{"formula": "Co", "sg": "Fm3̄m", "xc": "PBEsol", "bulk modulus B0 [GPa]": 246, "experimental value": "bulk modulus = 182 GPa (300 K)"}